DFT results

At the r2SCAN+U level, FeAs3O6 in Cmc21, orthorhombic (remark: the magnetic order is undecided) shows a maximum magnetic moment on an individual atom of 3.69 μB, a μ_0M_s of 0.37 T and a FM stabilisation energy against the most favourable competing order of 0.0 meV per magnetic atom.
At the DFT (r2SCAN) level, V5Ru in Cmmm (remark: the magnetic order is undecided) shows a maximum magnetic moment on an individual atom of 0.42 μB, a μ_0M_s of 0.04 T, an unsigned degree of spin polarisation at E_F of 18 % and a FM stabilisation energy against the most favourable competing order of 2 meV per magnetic atom.
At the DFT (r2SCAN) level, MnMoV4 in P4/mmm, tetragonal shows a maximum magnetic moment on an individual atom of 2.16 μB, a μ_0M_s of 0.00 T and an unsigned degree of spin polarisation at E_F of 0.00 %.
According to DFT (r2SCAN), Sc2Mn2C3 in C2/m has a maximum magnetic moment on an individual atom of 1.72 μB, a μ_0M_s of 0.00 T, an unsigned degree of spin polarisation at E_F of 0.00 % and a FM stabilisation energy against the most favourable competing order of -103 meV per magnetic atom.
According to DFT (r2SCAN), U2YO7 in I4, tetragonal (remark: the magnetic order is undecided) has a maximum magnetic moment on an individual atom of 0.84 μB, a μ_0M_s of 0.09 T and a FM stabilisation energy against the most favourable competing order of 0.0 meV per magnetic atom.
At the revTPSS level, FeMnB in Fmmm, orthorhombic shows a maximum magnetic moment on an individual atom of 1.86 μB, a μ_0M_s of 1.32 T, an unsigned degree of spin polarisation at E_F of 22 % and a FM stabilisation energy against the most favourable competing order of 11 meV per magnetic atom.
At the DFT (r2SCAN) level, ZrTi2Ge in Cmcm shows a maximum magnetic moment on an individual atom of 0.62 μB, a μ_0M_s of 0.00 T, an unsigned degree of spin polarisation at E_F of 0.00 % and a FM stabilisation energy against the most favourable competing order of -14 meV per magnetic atom.
At the DFT (r2SCAN) level, Al5Mn2V in I4/mmm, tetragonal shows a maximum magnetic moment on an individual atom of 2.80 μB, a μ_0M_s of 0.48 T, an unsigned degree of spin polarisation at E_F of 47 % and a FM stabilisation energy against the most favourable competing order of 31 meV per magnetic atom.
At the DFT (r2SCAN) level, CoNd2C in Immm, orthorhombic (remark: 4f moments left out) shows a maximum magnetic moment on an individual atom of 1.09 μB, a μ_0M_s of 0.00 T, an unsigned degree of spin polarisation at E_F of 0.00 % and a FM stabilisation energy against the most favourable competing order of -47 meV per magnetic atom.
According to DFT (r2SCAN), Cr3Ge in Pm-3n has a maximum magnetic moment on an individual atom of 2.05 μB, a μ_0M_s of 0.00 T, an unsigned degree of spin polarisation at E_F of 0.00 % and a FM stabilisation energy against the most favourable competing order of -74 meV per magnetic atom.
According to r2SCAN+U, V12HfCa3O32 in C2/m, monoclinic (remark: the magnetic order is undecided) has a maximum magnetic moment on an individual atom of 1.41 μB, a μ_0M_s of 0.11 T and a FM stabilisation energy against the most favourable competing order of 0.0 meV per magnetic atom.
At the DFT (r2SCAN) level, VBe16Sn7Ge8As32 in P-4 shows a maximum magnetic moment on an individual atom of 1.20 μB, a μ_0M_s of 0.00 T and a FM stabilisation energy against the most favourable competing order of -2 meV per magnetic atom.
According to r2SCAN+rVV10, MoAg2Br6 in R-3, rhombohedral has a maximum magnetic moment on an individual atom of 1.66 μB, a μ_0M_s of 0.10 T, an unsigned degree of spin polarisation at E_F of 100 % and a FM stabilisation energy against the most favourable competing order of 37 meV per magnetic atom.
At the DFT (r2SCAN) level, Nb2Te in P4/nmm, tetragonal (remark: the magnetic order is undecided) shows a maximum magnetic moment on an individual atom of 0.06 μB, a μ_0M_s of 0.01 T, an unsigned degree of spin polarisation at E_F of 13 % and a FM stabilisation energy against the most favourable competing order of 0.0 meV per magnetic atom.
According to r2SCAN+rVV10, In7VAs8S32 in I-4 (remark: the magnetic order is undecided) has a maximum magnetic moment on an individual atom of 1.56 μB, a μ_0M_s of 0.02 T and a FM stabilisation energy against the most favourable competing order of 0.0 meV per magnetic atom.
According to r2SCANh, Fe2TeO6 (iron tellurate) in P42/mnm, tetragonal has a maximum magnetic moment on an individual atom of 4.01 μB, a μ_0M_s of 0.00 T and a FM stabilisation energy against the most favourable competing order of -86 meV per magnetic atom. As measured, it has an ordered moment of 4.19 μB (powder, for Fe, 4.2 K, neutron diffraction).
At the r2SCAN0 level, RuHf7O16 in R-3m, rhombohedral shows a maximum magnetic moment on an individual atom of 1.38 μB and a μ_0M_s of 0.09 T.
At the DFT (r2SCAN) level, MoZrO4 in I41/amd, tetragonal shows a maximum magnetic moment on an individual atom of 1.25 μB, a μ_0M_s of 0.00 T and a FM stabilisation energy against the most favourable competing order of -3 meV per magnetic atom.
At the DFT (r2SCAN) level, YSi2 (yttrium disilicide) in I4/mmm, tetragonal (remark: the magnetic order is undecided) shows a maximum magnetic moment on an individual atom of 0.24 μB, a μ_0M_s of 0.10 T, an unsigned degree of spin polarisation at E_F of 22 % and a FM stabilisation energy against the most favourable competing order of 3 meV per magnetic atom.
At the r2SCAN+rVV10 level, VOBr (vanadium(III) oxybromide) in Pmmn, orthorhombic shows a maximum magnetic moment on an individual atom of 1.49 μB, a μ_0M_s of 0.00 T and a FM stabilisation energy against the most favourable competing order of -14 meV per magnetic atom.
At the DFT (r2SCAN) level, rock-salt rhodium mononitride (remark: the magnetic order is undecided) shows a maximum magnetic moment on an individual atom of 0.09 μB, a μ_0M_s of 0.10 T, an unsigned degree of spin polarisation at E_F of 54 % and a FM stabilisation energy against the most favourable competing order of 0.6 meV per magnetic atom.
At the r2SCAN+rVV10 level, Ag3GdTe3 in R-3, rhombohedral shows a maximum magnetic moment on an individual atom of 7.02 μB, a μ_0M_s of 0.00 T and a FM stabilisation energy against the most favourable competing order of -2 meV per magnetic atom.
According to r2SCAN+U, FeWO4 (iron tungstate) in P-1, triclinic has a maximum magnetic moment on an individual atom of 3.42 μB, a μ_0M_s of 0.00 T and a FM stabilisation energy against the most favourable competing order of -6 meV per magnetic atom. In the lab, FeWO4 (P2/c) shows an ordered moment of 4.75 μB (for Fe, at 30 K, by neutron diffraction, on a powder).
According to r2SCAN+rVV10, Na2MnO3 in C2/m has a maximum magnetic moment on an individual atom of 2.53 μB, a μ_0M_s of 0.00 T and a FM stabilisation energy against the most favourable competing order of -24 meV per magnetic atom.
At the DFT (r2SCAN) level, Al3Co4Ti in I4/mmm, tetragonal shows a maximum magnetic moment on an individual atom of 0.85 μB, a μ_0M_s of 0.00 T, an unsigned degree of spin polarisation at E_F of 0.00 % and a FM stabilisation energy against the most favourable competing order of -33 meV per magnetic atom.
At the DFT (r2SCAN) level, V2Sb in P4/nmm, tetragonal (remark: the magnetic order is undecided) shows a maximum magnetic moment on an individual atom of 1.32 μB, a μ_0M_s of 0.15 T and an unsigned degree of spin polarisation at E_F of 2 %.
According to r2SCAN+rVV10, A15 niobium-tin (remark: the magnetic order is undecided) has a maximum magnetic moment on an individual atom of 0.10 μB, a μ_0M_s of 0.08 T, an unsigned degree of spin polarisation at E_F of 18 % and a FM stabilisation energy against the most favourable competing order of 2 meV per magnetic atom.
According to DFT (r2SCAN), paramontroseite vanadium dioxide in Pnma, orthorhombic has a maximum magnetic moment on an individual atom of 0.85 μB, a μ_0M_s of 0.37 T, an unsigned degree of spin polarisation at E_F of 100 % and a FM stabilisation energy against the most favourable competing order of 14 meV per magnetic atom.
According to DFT (r2SCAN), Al3GaFe4 in P4/mmm, tetragonal has a maximum magnetic moment on an individual atom of 2.54 μB, a μ_0M_s of 0.00 T, an unsigned degree of spin polarisation at E_F of 0.00 % and a FM stabilisation energy against the most favourable competing order of -121 meV per magnetic atom.
At the DFT (r2SCAN) level, WLa4Si5O18 in P1, triclinic shows a maximum magnetic moment on an individual atom of 0.72 μB and a μ_0M_s of 0.06 T.
According to DFT (r2SCAN), Cu3Ni2Li in R-3m, rhombohedral (remark: the magnetic order is undecided) has a maximum magnetic moment on an individual atom of 0.35 μB, a μ_0M_s of 0.00 T, an unsigned degree of spin polarisation at E_F of 0.00 % and a FM stabilisation energy against the most favourable competing order of -2 meV per magnetic atom.
At the DFT (r2SCAN) level, Pt3Cu3S8 in R-3m, rhombohedral shows a maximum magnetic moment on an individual atom of 0.31 μB, a μ_0M_s of 0.00 T, an unsigned degree of spin polarisation at E_F of 0.00 % and a FM stabilisation energy against the most favourable competing order of -10 meV per magnetic atom.